First-principles data

With r2SCAN, we obtain for SnO in Pmn21 (+1.8% shear strain between [001] and [010]) a theoretical bandgap of 1.65 eV. Experiment gives unstrained SnO (P4/nmm) a band gap of 0.7 eV.

With PBEsol+DMFT, we obtain for manganese gallium vanadium selenide (Mn3GaVSe8) in R3m, no. 160 (+1% equibiaxial strain in (0001), other strain components zero) a theoretical bandgap of 0.00 eV.

Calculations on lead tin sulfide (Pb4Sn3S7) in Imm2, no. 44 (-4.5% strain along the [100] axis, no transverse cell relaxation) with HSE06 yield a theoretical bandgap of 0.00 eV.

With HSE06, we obtain for magnesium beryllium zinc telluride (Mg2BeZn2Te5) in I-4m2, no. 119 (uniaxial [110] strain of -2.4%) (remark: doubtful: the cell may not be fully relaxed) a theoretical bandgap of 2.72 eV.